Computed values

At the PBEsol level, the (100) surface of Ag₂Se (silver selenide) in P2₁2₁2₁, no. 19 (6.7-Å-thick slab) shows a γ_surf of 0.37 J/m². At the PBEsol level, the (100) surface of lautite (CuAsS) in Pnma, no. 62 (16.9-Å-thick slab) shows a DOS within ~0.2 eV of E_F of 0.065 states/eV per atom. At the LDA level, a 2D slab of WMoS₄ in Pmmn, no. 59 (number of layers: 3) shows an electron affinity χ of 4.49 eV. At the PBEsol level, Li₄Ta₃NbO₁₂ in R3, no. 146 shows an average volume per atom of 10.5 Å³/atom. According to PBEsol, the Ag_Cu defect in L12 Cu₃Pt (substitution level 1/24) has a substitution energy of 0.54 eV. At the PBE level, the V_Rb[0] defect in CsRb in P4/mmm, no. 123 (32-atom supercell) shows a mean radial shift ⟨Δr⟩ of the defect's first neighbours (negative if inward) of -0.026 Å and a greatest distance moved by any host atom of 0.172 Å. According to PBEsol, the (11-20) surface of Mg₃SSeTe in P3m1, no. 156 (4.2-Å-thick slab) has a γ_surf of 0.37 J/m². According to PBEsol, HfZrC₂ in Pmmn, no. 59 has an a of 3.280 Å, a lattice parameter b of 4.638 Å and a lattice parameter c of 6.560 Å. According to AM05, Si substituting for As in In2PAs in Pmn21 (1 in 8) (remark: doubtful: it includes the strain energy of another functional's geometry) has a substitution energy of 1.54 eV. At the PBE+SOC level, the (001) surface of AuBe in P2₁3, no. 198 (4.7-Å-thick slab) shows a DOS within ~0.2 eV of E_F of 0.389 states/eV per atom. At the RPBE level, the (11-20) surface of Ga₂AlP₂As in P3m1, no. 156 (7.8-Å-thick slab) shows an electron affinity χ of 3.95 eV. According to SevenNet-0 (machine-learned potential), the (100) surface of In4GaAs5 in Imm2 (8.6 Å film) has a γ_surf of 0.40 J/m². According to PBE, the Mg_Sb defect (site 4 of 4) in a sheet of Sb₄AsTe₄Br (doped with 12.5% magnesium) (remark: doubtful) has a work function of 5.12 eV. According to LDA, the V_Mo[0] defect (next to 3 S and 3 Se) in Mo₂S₃Se in P-3m1, no. 164 (36-atom supercell) has a total spin magnetic moment of the cell of 0.000 μ_B and a highest spin magnetic moment among all atomic sites of 0.000 μ_B. According to PET-OMAD-S (machine-learned potential), the (110) surface of SnSiO₄ in I4₁/amd, no. 141 (7.0-Å-thick slab) has a γ_surf of 1.19 J/m². According to PBEsol, Ti₃VO₈ in Cmmm, no. 65 has a highest spin magnetic moment among all atomic sites of 0.657 μ_B. According to PBEsol, the (001) surface of ZrNi₄As₂ in P4₂/mnm, no. 136 (7.4-Å-thick slab) has a DOS within ~0.2 eV of E_F of 0.790 states/eV per atom. According to PBE, hcp nickel has an average volume per atom of 10.9 Å³/atom. Measurements on Ni (Fm-3m) find a volume of 10.94 Å³/atom (diffraction). At the WC level, the (100) surface of HfO2 in P42/nmc (10.8 Å film) shows an electron affinity χ of 2.06 eV. In experiments on HfO2 (phase not stated), the electron affinity is 2.5 eV. At the PET-OMAD-S (machine-learned potential) level, In₅N₂As₃ in R3m, no. 160 shows a formation energy of 0.09 eV/atom. According to HSE06@PBE, GeSn₅N₈ in Pm, no. 6 has a calculated band gap E_g of 1.42 eV. At the r²SCAN level, the Ni_Mn defect in cubic potassium manganese fluoride (substitution level 1/8) shows a total spin magnetic moment of the cell of 3 μ_B and a highest spin magnetic moment among all atomic sites of 4.560 μ_B. According to PBE, GaAlNP in R3m, no. 160 has a lowest ω_opt(Γ) (< 0 if imaginary) of 117.3 cm^-1. At the mBJ level, the B_Si defect in ZnSiN₂ (zinc silicon nitride) in R3m, no. 160 (doped with 25% boron) shows a highest spin magnetic moment among all atomic sites of 0.298 μ_B. According to BLYP, the (100) surface of KHg₂ in Imma, no. 74 (10.2-Å-thick slab) has a DOS within ~0.2 eV of E_F of 0.484 states/eV per atom. According to r²SCAN, the Bi_Se defect (site 3 of 3) in a sheet of Sb₄Se₃Te₃ (substitution level 1/6) has a calculated HOMO-LUMO gap of 0.000 eV. At the PBE+D4 level, a sheet of Sb2SeTe2 in R3m (1 layer) (remark: doubtful) shows a valence band maximum below the vacuum level of 5.44 eV. At the MACE-MPA-0 (machine-learned potential) level, MgCd2Zn3O6 in Pmmm shows a formation energy of -1.49 eV/atom. At the r²SCAN level, the V_As[0] defect in Al₃PAs₂ in I-4m2, no. 119 (54-atom supercell) shows a total spin magnetic moment of the cell of 0.926 μ_B and a highest spin magnetic moment among all atomic sites of 0.045 μ_B. According to PBEsol, the (100) surface of GaAl₃N₄ in Pmn2₁, no. 31 (4.7-Å-thick slab) has a ⟨d_NN⟩ of 1.833 Å, a slab thickness d between the centres of the outermost atoms of 3.247 Å and a smallest interatomic separation of 1.797 Å. At the r²SCAN level, Al substituting for Si (site 1 of 2) in 4H-SiC in P63mc (1 in 16) shows a calculated widest DOS gap near the Fermi level E_F of 2.429 eV and a calculated HOMO-LUMO gap of 0.000 eV. When undoped SiC (4H, P63mc) is measured, the band gap is 3.2 eV (indirect). At the r²SCAN level, the V_N[0] defect (next to 2 La and 4 Sc) in LaSc₃N₄ in Cmmm, no. 65 (pure-element reservoirs, 32-atom supercell) (remark: doubtful: it includes the strain energy of another functional's geometry) shows an E_f of 2.70 eV.